r2SCAN gives Li2Ca2Mg2Sn2Te7 (R-3m, no. 166) a density of 4.86 g/cm³, an energy above competing phases of 51 meV/atom and a cohesive energy of 3.27 eV/atom.

r²SCAN+D4 gives Pt13Te15 (R3m, no. 160) a density of 11.39 g/cm³, an energy above competing phases of 44 meV/atom and a states at Fermi level of 0.42 per eV per atom.

r2SCAN gives CuAsTe(100) surface (Pnma, no. 62) a surface energy of 0.35 J/m2.

r2SCAN gives BaTi2As2O (P4/mmm, no. 123) a shear modulus of 45 GPa and a Young's modulus of 114 GPa.

r2SCAN gives YMo3O6 (P-1, no. 2) a density of 6.46 g/cm³, an energy above competing phases of 73 meV/atom, a cohesive energy of 6.17 eV/atom and a states at Fermi level of 0.17 per eV per atom.

r2SCAN predicts that Co2NiGe6 (Immm, no. 71) has a density of 7.65 g/cm³, an energy above competing phases of 42 meV/atom, a cohesive energy of 4.22 eV/atom and a states at Fermi level of 0.26 per eV per atom.

r2SCAN gives NaPd4 (I4/m) a formation energy of -0.01 eV/atom.

r2SCAN gives AgSc15O16(SeO3)8 (P1, no. 1) a net magnetic moment of 0.00 μB/atom.

r2SCAN gives Li2MgZr2N4 (R-3m) a bulk modulus of 161 GPa.

r2SCAN gives K2NiF4-type C2S (I4/mmm, no. 139) a bulk modulus of 172 GPa. Experiment gives Ca2SiO4 (P21/c) a bulk modulus of 103 GPa (powder).

vdW-DF3-opt2 gives BaBiTe2F (P21/m, no. 11) a formation energy of -1.65 eV/atom.

r²SCAN+rVV10 predicts that ordered Mg0.5Cd0.5Te (R-3m, no. 166) has a volume of 26.9 Å³/atom.

r²SCAN+rVV10 predicts that K2LaSb4O12Cl (R-3, no. 148) has a mean surface energy of the equilibrium shape of 0.57 J/m², a share of the equilibrium shape on its main form of face of 55 %, a flatness of the equilibrium shape of 3.4, an elongation of the equilibrium shape of 1, a sphericity of the equilibrium shape of 0.74 and a formation energy of a 5 nm particle of -1.937 eV per atom.

r²SCAN+rVV10 gives Sr3Nb2O7 (I4/mmm, no. 139) a bulk modulus of 162 GPa.

HSEsol gives K5CuO2Se (P4/mmm, no. 123) a formation energy of -1.15 eV/atom.

r²SCAN+rVV10 predicts that Y2O2(O2) (C2/m, no. 12) has a density of 5.26 g/cm³, an energy above competing phases of -16 meV/atom and a cohesive energy of 6.64 eV/atom.